Computed values

GFN1-xTB (tight binding) predicts that monoclinic NbTi3O8 [P2/m] (+2% (010) biaxial strain, out-of-plane dimension fixed) has a calculated bandgap of 0.00 eV. PBEsol gives hexagonal ScIn2GaO6 [P-6m2] (under an applied pressure of 8 GPa) a calculated bandgap of 1.91 eV. LDA gives V2OTeI2 [P4mm] a calculated bandgap of 0.00 eV. LDA predicts that tetragonal HfZr2SiO8 [I-4] has a calculated bandgap of 4.05 eV. PBE0@PBE predicts that Y3GaO6 [Cmc21] (+0.5% uniaxial strain along [001]) has a calculated bandgap of 6.28 eV. When unstrained Y3GaO6 (Cmc21) is measured, the band gap is 5.49 eV (powder, UV-visible absorption). r2SCAN+D3(BJ) predicts that monoclinic CuGaI4 [P2/m] (under an applied pressure of 4.5 GPa) has a calculated bandgap of 0.00 eV. HSE06 predicts that w-indium nitride has a calculated bandgap of 0.71 eV. In the lab, InN (P63mc) shows a band gap of 0.7 eV (wurtzite, 298 K, approximate). RPBE predicts that alpha-ThSi2-type strontium disilicide (+3% (110) biaxial strain, out-of-plane dimension fixed) has a calculated bandgap of 0.00 eV. Experiment gives unstrained SrSi2 (SrSi2 type, P4332) a band gap of 0.04 eV (thermal gap from carrier density at 180-300 K, Hall carrier density). PBE predicts that FePb2 [Pnnm] (on the lattice of FeSb2) has a calculated bandgap of 0.00 eV. SCAN gives orthorhombic indium monotelluride [Pnnm] a calculated bandgap of 0.00 eV. Experimentally, InTe (I4/mcm) has a band gap of 0.22 eV (polycrystal, optical absorption). PBEsol gives HfVCd [I4mm] a calculated bandgap of 0.00 eV. GFN1-xTB (tight binding) predicts that 3C-SiC [F-43m] (-1.5% uniaxial strain along [110]) has a calculated bandgap of 1.84 eV. Experiment gives unstrained SiC (3C, F-43m) a band gap of 2.39 eV. GW (G0W0 from PBE) predicts that zinc blende cadmium telluride (+2% (111) biaxial strain) has a calculated bandgap of 0.94 eV. Experiment gives unstrained CdTe (F-43m) a band gap of 1.5 eV (bulk). r2SCAN0 gives trigonal CdZn3S2Se2 [P3m1] ([1-100] axis strained uniaxially by +2.4%) a calculated bandgap of 2.70 eV. vdW-DF-cx gives PdS2 [Pbca] a calculated bandgap of 0.00 eV. In experiments on it, the band gap is 0.7 eV. LDA gives MoSeTe [P-6m2] a calculated bandgap of 0.57 eV. HSE06@PBE predicts that rhombohedral InGaAl2O6 [R3] ([0001] axis strained uniaxially by -1%) has a calculated bandgap of 5.01 eV. GW (G0W0 from PBE) predicts that w-boron nitride [P6_3mc] (-3% (0001) biaxial strain) has a calculated bandgap of 6.41 eV. When unstrained BN (hexagonal, P63/mmc) is measured, the band gap is 6.4 eV (approximate). vdW-DF-cx predicts that monoclinic Mo4S3Se3Te2 [Pm] has a calculated bandgap of 0.49 eV. PBEsol predicts that HfMoNi [Imma] (-0.5% biaxial strain in the (001) plane) has a calculated bandgap of 0.00 eV. HSE06@PBE predicts that Ag2TaNbO6 [C2] has a calculated bandgap of 3.15 eV. HSE06@PBE gives monoclinic GeSi3O8 [C2] a calculated bandgap of 6.83 eV. rev-vdW-DF2 gives monoclinic HfWS4 [C2/m] a calculated bandgap of 0.00 eV. PBEsol predicts that hexagonal Pd6AlBBi [P-6] ([0001] axis strained uniaxially by -1.2%) has a calculated bandgap of 0.00 eV. r²SCAN gives SnGeTe2 [P4/mmm] (+3% biaxial strain in the (001) plane) a calculated bandgap of 0.00 eV. LDA predicts that trigonal TiMoN2 [P-3m1] (cell parameters taken from ZrMoN2) has a calculated bandgap of 0.00 eV. r2SCAN+D3(BJ) predicts that GaAlSbBi [P3m1] (+1.5% biaxial strain in the (0001) plane, other dimensions held) has a calculated bandgap of 0.00 eV. RPBE gives orthorhombic In2BSbAs2 [Imm2] a calculated bandgap of 0.16 eV. rev-vdW-DF2 gives beta-germanium tetrabromide (+4.5% (001) biaxial strain, out-of-plane dimension fixed) a calculated bandgap of 2.67 eV. HSE06 gives cesium tin(IV) iodide double perovskite ([001] axis strained uniaxially by +1%) a calculated bandgap of 0.70 eV. r²SCAN predicts that triclinic Ba4Hf3ZrS12 [P-1] ([001] axis strained uniaxially by -2%) has a calculated bandgap of 1.51 eV. LDA predicts that trigonal In2GaScAs4 [P3m1] has a calculated bandgap of 0.15 eV.